When cubic ordered BaZr0.5Ti0.5O3 in Fm-3m is calculated with rigid-ion Morse (force field), the volume is 14 Å³ per atom. When Hf5Nb3 in Pm (at 20 GPa) is calculated with r2SCAN, the density of states within about 0.2 eV of the Fermi level is 0.950 states/eV per atom. When trigonal barium lithium sulfide BaLi2S2 in P-3m1 is calculated with LDA, the volume is 22 Å³ per atom. When trigonal copper bromide CuBr2 in P-3m1 is calculated with r²SCAN+rVV10, the volume is 23 Å³ per atom. Experimentally, CuBr2 (C2/m) has a volume of 25.58 Å³/atom (293 K, diffraction). We ran r2SCAN on a sheet of WSe2 (+0.5% biaxial strain in its plane) and found that its lowest optical phonon at the zone centre (negative if imaginary) is 172.7 cm⁻¹. When trigonal ZrSSe in P3m1 (same cell size and shape as SnSSe) is calculated with PBE+D3(BJ) (remark: without LO-TO splitting), the top optical phonon is 296 cm⁻¹. When M'-LuTaO4 (+0.5% uniaxial deformation along [010]) is calculated with LAK, the mean electron mass is 2.11 electron masses. We ran r2SCAN on rhombohedral yttrium scandium oxide YScO3 in R-3c and found that its volume is 13 Å³ per atom. We ran PBE on tetragonal cesium rubidium iodide Cs2RbI3 in I4/mmm (remark: without LO-TO splitting) and found that its top optical phonon is 64 cm⁻¹. When tetragonal HgBa2Ca2Cu3O8 in P4/mmm ((001) biaxial strain, ε = -0.5%) is calculated with PBE, the lattice constant a is 3.883 Å, the lattice constant c is 16.32 Å, the density is 5.899 g/cm³, the mean distance to the nearest neighbour is 2.127 Å, the shortest distance from Hg to its first shell of neighbours is 2.011 Å and the longest distance from Hg to its first shell of neighbours is 2.011 Å. Measurements on unstrained HgBa2Ca2Cu3O8 (Hg-1223, P4/mmm) find a = 3.85 Å. When W2Mo2S5Se3 in P3m1 (+3.6% biaxial strain in the (0001) plane) is calculated with r²SCAN+D3(BJ), the calculated band gap is 0.0 eV. When tetragonal SnP is calculated with PBE, the energy of formation is 0.0 eV per atom. When a sheet of Sb2Te3 is calculated with PW91, the electron affinity is 4.0 eV. When rhombohedral ordered ScGa0.5Al0.5O3 in R3 is calculated with PBE0, the calculated band gap is 7.3 eV. When a 2D sheet of Bi2Sb4Se3Te6 (in-plane εxx = εyy = +4%) is calculated with PBE, the energy relative to the unstrained cell is 21.59 meV/atom and the mean in-plane stress, positive in tension is 2.632 N/m. We ran PBEsol on orthorhombic ordered AgCl0.6Br0.4 in Immm and found that its lattice constant a is 3.926 Å, its lattice constant b is 5.560 Å, its lattice constant c is 19.53 Å, its density is 6.276 g/cm³ and its mean distance to the nearest neighbour is 2.733 Å.